Computed values

Compound  Symmetry  System  Method  Calculated energy gap [eV]  lab value
Co-Pd compound Co2Pd  P-3m1, #164  uniaxial strain ε = -0.75% along [0001]  GGA-PBE  0.00  -
ZrGe4SiN8  C2/m, #12  -  HSE  2.01  -
PbFCl  F-43m, #216  with the lattice vectors of BaFCl  AM05  3.61  unstrained PbFCl (P4/nmm): optical gap 4.59 eV (single crystal, transmission edge)
indium aluminum phosphide In3Al2P5  R3m, #160  -  HSE03  1.82  In3Al2P5 (alloy, P63mc): band gap 2.23 eV (nanostructure, 300 K, photoluminescence)